Simulation summary

## NbMoS4 (space group Pmma, no. 51), at 2 GPa
r2SCAN+SOC results
remark: doubtful
electronic density of states near the Fermi level (within about 0.4 eV): 0.435 states/eV per atom

## HfTiI8 (space group P2, no. 3)
PBE+D3(BJ) results
directionally averaged hole effective mass (harmonic mean): 0.566 mₑ

## MgZnO2 (space group Pm), +0.75% shear strain between [001] and [010]
PBEsol results
remark: doubtful
directionally averaged hole effective mass (harmonic mean): 0.776 mₑ

## NaCl-type GdN
r2SCAN results
net magnetization: 3.5 μB per atom
measured: saturation moment per atom = 3.3 μB (0 K)

## wurtzite CdS
vdW-DF-cx results
atomic volume: 25 Å3/atom
measured: volume = 25.12 Å³/atom (diffraction)

## NaCl-type CsF
HSEsol+SOC results
computed minimum direct band gap: 7.367 eV

## Co2SiO4 (space group Fd-3m), +2.4% biaxial strain in the (110) plane
rigid-ion Morse (force field) results
elastic strain energy: 11.19 meV atom⁻¹
mean in-plane normal stress in the tension-positive convention: 7.434 GPa

## L10 PtFe (space group P4/mmm, no. 123)
vdW-DF-C09 results
net magnetization: 1.6 μB per atom
measured: net moment = 1.7 μB/atom